First-principles data

We ran HSE06 on FeC2N2S2 in C2/m (ε_[100] = -1.5%, uniaxial) (remark: not the ground state) and found that its calculated bandgap energy is 2.59 eV. Experiment gives unstrained FeC2N2S2 (C2/m) a band gap of 3.2 eV (powder, diffuse reflectance).
When InGa5PAs5 in Pmm2 (in the unit cell of InGa5PSb5) is calculated with HSE06, the calculated bandgap energy is 0.00 eV.